Calculated properties

Calculations on Mo3Nb2 in P4/mmm with r²SCAN+rVV10 yield a density of states within about 0.4 eV of the Fermi energy of 0.585 states/eV per atom.
Calculations on fluorite-type MgF2 with r²SCAN yield a volume per atom of 9.8 Å³/atom. As measured, MgF2 (P42/mnm) has a volume of 10.88 Å³/atom (diffraction).
With r²SCAN, we obtain for Al2GaMn(100) in I4/mmm (5.6 Å film) (remark: doubtful: two programs disagree under PBEsol) a spin polarization near the Fermi level of -29.22 %.
Calculations on the neutral Cl vacancy in AuRb2Cl in R-3m (28-atom cell) with r²SCAN (remark: doubtful: the moment doesn't fit the electron count, so bands are partly filled on this k-mesh) yield a net magnetic moment of the simulation cell (spin only) of 0.750 μ_B and a max. atomic spin moment ms of 0.014 μ_B.
Calculations on SrCu2O3 in Cmmm with r²SCAN+SOC yield a density of states within about 0.4 eV of the Fermi energy of 0.305 states/eV per atom.
With GGA-PBEsol, we obtain for the (001) surface of VCr2 in I4/mmm (8.6 Å film) a surface energy σ of 3.83 J/m².
With PET-OMat-S (machine-learned potential), we obtain for SnAuAg2 in Cmcm a θD from elastic constants of 136.2 K.
Calculations on InNa4Br5 in I4/m with sX-LDA yield a computed energy band gap of 2.99 eV.
With r²SCAN+D4+SOC, we obtain for a 2D sheet of Bi2InSe4 in R-3m (2 layers) a workfunction of 4.74 eV.
With LDA, we obtain for a film with its surfaces parallel to the (100) planes of PtIr2Fe (about 8 Å thick, with Co for the outermost Fe) a density of states within about 0.2 eV of the Fermi energy of 1.468 states/eV per atom, a spin polarization near the Fermi level of -21.79 % and a max. atomic spin moment ms of 2.748 μ_B.
With r²SCAN+D3(BJ), we obtain for Sb incorporated on the Se sublattice (site 1 of 5) in Cd3Mg2Se5 in Cm (1 in 15) (remark: doubtful: it includes the strain energy of another functional's geometry) a substitutional energy of 2.86 eV.
Calculations on Ge substituting for Sn (6-fold site) in Sn3F8 in P21/c (1 in 12) with rVV10 yield a computed largest Eg near the Fermi energy of 3.154 eV and a computed E_gap (HOMO-LUMO) of 3.154 eV.